Calculated properties

We ran HSE06 on K$_{2}$AuAs [Cmcm, No. 63] and found that its lowest optical phonon at the zone centre (negative if imaginary) is 44.81 cm⁻¹.
We ran HSE06 on NbZrN [P4/nmm, No. 129] (lattice fixed to that of NbMoN) and found that its density of states within about 0.2 eV of the Fermi level is 0.345 states/eV per atom.
We ran PBEsol on MoRh$_{3}$Al$_{2}$ [P4/mmm, No. 123] and found that its volume is 13.5 Å³/atom.
When ordered In$_{0.5}$Sc$_{1.5}$NAs [P3m1, No. 156] is calculated with HSE06, the formation energy is -0.81 eV/atom.
We ran TASK on InGaTe$_{5}$ [I$\bar{4}$, No. 82] (remark: doubtful) and found that its hole mass (harmonic mean over directions) is 0.552 m_e.
We ran PBEsol on ScPtAs [F$\bar{4}$3m, No. 216] and found that its shear modulus (Hill average) is 48.78 GPa, its Young's modulus (Hill average) is 130.2 GPa, its elastic constant C11 is 177.3 GPa, its elastic constant C12 is 108.0 GPa, its elastic constant C44 is 61.34 GPa and its Poisson's ratio (Hill average) is 0.335.
When TaWV$_{2}$P$_{4}$ [Fmm2, No. 42] is calculated with PET-OMat-S (machine-learned potential) (remark: without LO-TO splitting), the highest zone-center phonon is 402 cm-1.
We ran r2SCAN on IrPt [R-3m] and found that its bulk modulus is 325 GPa. When Ir0.5Pt0.5 (fcc solid solution, Fm-3m) is measured, the bulk modulus is 321 GPa (300 K, synchrotron XRD in diamond anvil cell).